First-principles data

## AlInAg2Se4 [No. 82]
DD-r2SCANH with spin-orbit coupling results
computed VBM–CBM gap: 1.81 eV

## Ga2GeTe [No. 122]
evGW0 results
computed VBM–CBM gap: 1.25 eV

## TcZr7Hf8O32 [No. 1]
hybrid DFT (HSE06) results
computed VBM–CBM gap: 3.53 eV

## GdCrB4 [Pbam]
hybrid DFT (HSE06) results
computed VBM–CBM gap: 0.00 eV

## SnMg3SrN4 [No. 8]
hybrid DFT (HSE06) results
computed VBM–CBM gap: 2.09 eV

## Al2GaAs3 [No. 9]
hybrid DFT (HSE06) results
computed VBM–CBM gap: 2.09 eV

## Pt6Fe5Ge [No. 71]
DFT (r2SCAN) results
computed VBM–CBM gap: 0.00 eV

## PdCd7Hg8O16 [No. 12]
hybrid DFT (HSE06) results
computed VBM–CBM gap: 1.35 eV

## BiSbTe3 [No. 160], start: HSE06
GW (G0W0 from HSE06) results
computed VBM–CBM gap: 0.72 eV

## Zn2MgTe3 [No. 9]
DD-r2SCANH with spin-orbit coupling results
computed VBM–CBM gap: 2.73 eV

## Mg3BN3 [P63/mmc]
r2SCAN0 results
computed VBM–CBM gap: 3.56 eV

## Al2Mn3Ge [No. 12]
DFT (r2SCAN) results
computed VBM–CBM gap: 0.00 eV

## OsCoV [No. 194]
DFT (r2SCAN) results
computed VBM–CBM gap: 0.00 eV

## AlInCu2TeS3 [No. 1]
DFT (r2SCAN) results
computed VBM–CBM gap: 0.95 eV

## In3AgAs2Se2 [No. 42]
G0W0 with spin-orbit coupling results
computed VBM–CBM gap: 0.32 eV

## PbSbO2I [No. 107]
evGW0 results
computed VBM–CBM gap: 2.56 eV
lab value: PbSbO2I (alloy, I4/mmm): band gap 2.48 eV (UV/Vis diffuse reflectance)

## HgAg2SiTe3Se [No. 8]
QSGW results
computed VBM–CBM gap: 1.28 eV

## TcBi24Sb7Se48 [No. 8]
r2SCAN+rVV10 results
computed VBM–CBM gap: 0.23 eV

## Ag5LaF8 [No. 119]
HSEsol results
computed VBM–CBM gap: 2.58 eV

## Ir2CaBa3O9 [No. 164]
DFT (r2SCAN) results
computed VBM–CBM gap: 0.00 eV

## Ni6Nb7 μ phase
DFT (r2SCAN) results
computed VBM–CBM gap: 0.00 eV

## rocksalt calcium polonide
hybrid DFT (HSE06) results
computed VBM–CBM gap: 2.08 eV

## InScSe2 [No. 166]
hybrid DFT (HSE06) results
computed VBM–CBM gap: 0.49 eV

## Fe2Lu [No. 194]
DFT (r2SCAN) results
computed VBM–CBM gap: 0.00 eV

## AlF3 [Cmcm]
hybrid DFT (HSE06) results
computed VBM–CBM gap: 10.26 eV
lab value: AlF3 (R-3c): band gap 11.0 eV (approximate value)

## C2H4O2SeS [Pc]
hybrid DFT (HSE06) results
computed VBM–CBM gap: 4.19 eV

## Hf3Sc5N8 [No. 166]
DFT (PBEsol) results
computed VBM–CBM gap: 0.00 eV

## Ba3In2O5F2 [I4/mmm]
hybrid DFT (HSE06) results
computed VBM–CBM gap: 3.22 eV

## CsCuSe4 [P212121]
hybrid DFT (HSE06) results
computed VBM–CBM gap: 1.92 eV

## BiF3 [Pnma]
hybrid DFT (HSE06) results
computed VBM–CBM gap: 6.16 eV

## Ba8Sr7Bi8ZnIn8O48 [P1]
B3LYP results
computed VBM–CBM gap: 1.91 eV

## SrCaO2 [P4/mmm]
DFT (r2SCAN) results
computed VBM–CBM gap: 3.86 eV